Calculated properties

* LaCo2Ga5 [Immm]: SevenNet-l3i5 (machine-learned potential) energy of formation -0.47 eV per atom
* PbGe4C [P3m1]: PET-MAD-S 1.6 (machine-learned potential) (remark: without LO-TO splitting) top optical phonon 644 cm⁻¹
* Ta2Nb4Mo3W3 [I4/mmm]: hybrid DFT (HSE06) density of states within about 0.4 eV of the Fermi level 0.630 states/eV per atom, shear modulus (Hill average) 61.10 GPa, Young's modulus (Hill average) 169.4 GPa, highest zone-centre vibration of the computed cell 253.7 cm⁻¹, Poisson's ratio (Hill average) 0.387, longitudinal speed of sound in a polycrystal 5.014 km/s
* Ge4S7Te [R3m]: DFT (PBEsol) calculated band gap 0.00 eV
* phi-AgIn2: DFT (PBEsol) (remark: without LO-TO splitting) top optical phonon 172 cm⁻¹
* arsenopyrite-type RuAsS: PET-MAD-S 1.6 (machine-learned potential) (remark: without LO-TO splitting) top optical phonon 444 cm⁻¹
* Li2CaThTe4 [P2/m]: CAM-B3LYP bulk modulus 29 GPa
* Ga5P4Sb [Imm2], +1% biaxial strain in the (100) plane: DFT-LDA calculated band gap 0.51 eV
* SrGa4O7 [C2/c], -0.8% uniaxial strain along [001]: r2SCAN+D4 energy relative to the unstrained cell 0.413 meV/atom, uniaxial stress, positive in tension -1.165 GPa
* Cu2Sn [Fd-3m]: DFT (r2SCAN) volume 15.3 Å³ per atom
* SrPb2SnO [P4/mmm]: hybrid DFT (HSE06) energy of formation -0.74 eV per atom
* CaCu4In [F-43m], uniaxial strain ε = +1.5% along [001]: r2SCAN+D3(BJ) density of states within about 0.2 eV of the Fermi level 0.444 states/eV per atom
* ordered HgS0.5Te0.5 [I-42d]: Stillinger-Weber (force field) volume 29.1 Å³ per atom
* NaAu3ZrTe4 [P-43m]: DFT (r2SCAN) lattice constant a 6.549 Å, density 7.188 g/cm³, mean distance to the nearest neighbour 2.785 Å
* BaSbO3 [R-3]: HISS (remark: doubtful) mean electron mass 0.32 electron masses
* tantalum pentoxide [Pmmn], uniaxial strain ε = -3% along [010]: DFT (r2SCAN) energy relative to the unstrained cell 10.08 meV/atom, uniaxial stress, positive in tension -7.678 GPa
* NaCoO2 [P4/nmm]: HISS (remark: not the ground state) net moment 1.00 μB per atom
* SrMnCoP2 [I-4m2]: DFT (PBEsol) density of states within about 0.2 eV of the Fermi level 0.500 states/eV per atom, shear modulus (Hill average) 62.85 GPa, Young's modulus (Hill average) 154.7 GPa, elastic constant C11 233.7 GPa, elastic constant C12 70.08 GPa, elastic constant C13 63.42 GPa
* Al2SiS [I-42d], uniaxial strain ε = +2% along [100]: DFT-LDA calculated band gap 1.12 eV
* Sc8CoIr [P-1]: DFT (PBEsol) longitudinal speed of sound in a polycrystal 4.600 km/s, transverse speed of sound in a polycrystal 2.356 km/s, elastic Debye temperature 287.5 K
* antiperovskite manganese copper nitride: MACE-MPA-0 (machine-learned potential) (remark: not the ground state) lowest optical phonon at the zone centre (negative if imaginary) 147.7 cm⁻¹
* rock-salt CdS [Fm-3m]: vdW-DF-C09 (remark: without LO-TO splitting) top optical phonon 156 cm⁻¹ [measured: CdS (F-43m): highest zone-centre phonon = 246 cm⁻¹ (film, 4.1 nm, 100 K, in situ resonant Raman)]
* Mn3Ge [I4/mmm], +1% biaxial strain parallel to (100): DFT (PBEsol) (remark: not the ground state) lowest optical phonon at the zone centre (negative if imaginary) 214.6 cm⁻¹
* ordered In0.25Ga0.75Sb [Pmm2]: DFT (r2SCAN) energy of formation -0.22 eV per atom
* Ca2SnGeSe4 [P2/m], -0.75% biaxial strain in the (001) plane: DFT (PBEsol) (remark: doubtful) mean electronic relative permittivity 10.48, long-wavelength refractive index (mean over directions) 3.238
* silicon phosphide [R3m], at 4 gigapascals: HSE06+D3(BJ) (remark: doubtful: the gap is so narrow that the bands may be crossed or inverted) calculated band gap 0.11 eV [measured: SiP (Cmc21) at ambient pressure: band gap = 1.71 eV]
* Ti2CoAl8 [P4/mmm]: DFT-LDA energy of formation -0.44 eV per atom
* Rb4I3BrF4 [Amm2], uniaxial strain ε = +1% along [001]: DFT (r2SCAN) (remark: without LO-TO splitting) top optical phonon 258 cm⁻¹
* MgCu2SiS2Se2 [Fmm2]: hybrid DFT (HSE06) calculated band gap 2.40 eV
* CaPbTi2O6 [Pmm2]: MACE-MPA-0 (machine-learned potential) energy of formation -2.88 eV per atom
* Ir2CoAl3 [P4/mmm]: DFT-LDA energy of formation -0.88 eV per atom
* MgVPb [P4/nmm], at 4 gigapascals: DFT (r2SCAN) volume 19.2 Å³ per atom